Simulation summary

fcc Fe in #225 | PBE (remark: not the ground state) | average volume per atom: 10.7 Å^3/atom; vs measured: volume 11.58 Å³/atom (diffraction)
ZrGeO₄ in #22, As replacing O (3-fold site), +1.5% biaxial strain in the (110) plane (indexed on the ordered cell), 1 in 20 | PBE (remark: doubtful: it includes the strain energy of another functional's geometry) | ΔE_sub: 6.12 eV
Mg3AsSb in Pmm2 | PBE | bulk elastic modulus: 40 GPa
Cu2AlGaSe4 in I-4, neutral Ga-on-Al antisite, 40-atom cell, from the pure elements | MACE-MPA-0+D3(BJ) (machine-learned potential) | ΔEf: 0.55 eV
Al₃Ba₃SiGe₂ in #155 | r2SCAN | electronic density of states near the Fermi level (within about 0.4 eV): 0.484 states/eV per atom | BaAlGe–BaAlSi mixing energy (P6̄m2 endmembers as reference): -0.392 meV/atom
cubic perovskite Rh₃ScB, neutral Sc-on-Rh antisite, pure-element reservoirs, 40-atom supercell | PBE | ΔEf: 0.39 eV
L12 LaSn3 in Pm-3m | MACE-MPA-0 (machine-learned potential) | ΔHf: -0.59 eV per atom; vs measured: formation enthalpy -253 kJ/mol (AuCu3 type, 298 K, calorimetry)
Mg2ZnO3 in Immm, (001) surface, 13.6 Å film | SevenNet-0+D3(BJ) (machine-learned potential) | surface energy: 2.50 J m-2
Fe₂ThCSi in #63, (100) surface, 5.8 Å thick film | PBEsol | net spin moment: 0.26 μB/atom
rutile-type IrO₂, (100) surface, 4.5 Å thick film | r2SCAN+rVV10 | surface energy: 2.53 J m-2
In₂GaSb₃ (indium gallium antimonide) in #156 | r2SCAN | length of lattice vector a: 4.538 angstrom | c: 11.14 angstrom
D023-ZrGa3 in I4/mmm, (100) surface, 10.0 Å film | PBE | theoretical bandgap: 0.00 eV
PtPdSi₂ (platinum palladium silicide) in #31, (100) surface, 5.3 Å thick film | rev-vdW-DF2 | surface energy: 1.65 J m-2
Sr2ZrTiO6 in I4/m, (100) surface, 8.4 Å film | PBEsol | avg. NN distance rNN: 2.042 angstrom | slab thickness between the outermost nuclei: 7.627 angstrom | min. internuclear distance: 1.765 angstrom
Hf3Ge2 in P4/mbm, (100) surface, 10.7 Å film | PBEsol | electronic density of states near the Fermi level (within about 0.2 eV): 0.868 states/eV per atom
NbW in Cmmm | SevenNet-0 (machine-learned potential) | average volume per atom: 17.1 Å^3/atom